DFT results

At the r2SCAN+D3(BJ) level, a S_Te center (site 2 of 3) in Pt3 Se5 Te3 V1 (P3m1) (on 1 of 9 sublattice sites) shows a density of states within about 0.4 eV of the Fermi level of 0.299 states/eV per atom, a spin polarisation near the Fermi level of 43.07 %, a net spin moment of the cell of 4.575 μB and a largest spin moment on one atom of 1.818 μB.
According to DFT-HSE06, a Zn_W center in wolframite-type magnesium tungstate (P2/c) (on 1 of 4 sublattice sites) has a calculated widest gap near the Fermi level of 1.746 eV, a calculated gap between filled and empty levels of 1.539 eV, a net spin moment of the cell of 4 μB and a largest spin moment on one atom of 0.858 μB. In experiments on undoped MgWO4 (P2/c), the band gap is 4.95 eV (77 K, excitation threshold of thermally stimulated luminescence).
At the TASK level, a two-dimensional structure of In2 S1 Se1 (Pmn2_1) (1-layer-thick film) shows an electron affinity of 3.69 eV.
At the DFT (LDA) level, Fe1 Ni1 Pd1 (I4mm) shows a net moment of 1.22 μB per atom.
According to DFT (LDA), Nb substituting for Te in a sheet of ZrTeS4 (1 in 6) has an electron affinity of 5.42 eV.
At the DFT-r2SCAN level, a slab model of the (001) surface of Hf1 Rh3 Zr2 (about 15 Å thick, orientation given in the ordered crystal's axes, with nickel in place of the outermost rhodium) shows a work function of 3.50 eV.
At the OFR2 level, In1 Sn1 (P-6m2) (remark: doubtful) shows a density of states within about 0.4 eV of the Fermi level of 0.498 states/eV per atom.
At the DFT-HSE06 level, Hf4 Sc3 Zr4 (Immm) shows a density of states within about 0.4 eV of the Fermi level of 0.996 states/eV per atom.
According to DFT-r2SCAN, a Mg_Sc center (site 1 of 2) in C4 Cu1 Sc8 (P-1) (on 1 of 16 sublattice sites) has a substitution energy of 0.79 eV.
At the HSE12s level, the (101) surface of AcOBr (P4/nmm) (11.1 Å film) (remark: doubtful: it includes the strain energy of another functional's geometry) shows a surface energy of 0.79 J/m².
According to DFT-r2SCAN, an I_Se center in La4 Pt1 S2 Se1 (P2/m) (on 1 of 4 sublattice sites) has a lattice constant a of 7.438 Å, a lattice constant b of 4.182 Å, a lattice constant c of 7.496 Å, a mean distance from the doped site to its 6 nearest neighbours of 3.191 Å and a change in volume per atom of 1.153 %.
At the DFT-HSE06 level, a Hf2 N2 Ti1(001) slab (C2/m) (5.6 Å thick) shows a density of states within about 0.2 eV of the Fermi level of 0.449 states/eV per atom.
At the DFT-PBEsol level, a Re_Ta center in double perovskite strontium aluminum tantalate (on 1 of 4 sublattice sites) shows a net spin moment of the cell of 1.999 μB and a largest spin moment on one atom of 1.425 μB.
According to DFT-HSE06, a (110) film of LaCoPdP2 (about 8 Å thick ({100} on the underlying tetragonal axes)) has a work function of 4.05 eV.
At the PET-OMat-S+D3(BJ) (machine-learned potential) level, an Al_Pt center (7-fold site) in Nb4 Pt5 Sn5 (P1) (on 1 of 10 sublattice sites) shows a substitution energy of 2.90 eV.
At the DFT-PBEsol level, an As1 Ca1 F1 Rh1(100) slab (P4/nmm) (10.0 Å thick) shows a density of states within about 0.2 eV of the Fermi level of 0.227 states/eV per atom.